DFT results

HSE06@PBE predicts that hexagonal diamond silicon in P63/mmc, hexagonal has a calculated VBM–CBM gap of 0.98 eV. Experiment gives it a band gap of 1.2 eV (4-layer polytype, optical transmission).
PBE predicts that rock-salt barium sulfide in Fm-3m, cubic ((111) plane strained biaxially by +0.75%) has a calculated VBM–CBM gap of 2.34 eV. As measured, unstrained BaS (rock salt, Fm-3m) has a band gap of 3.8 eV.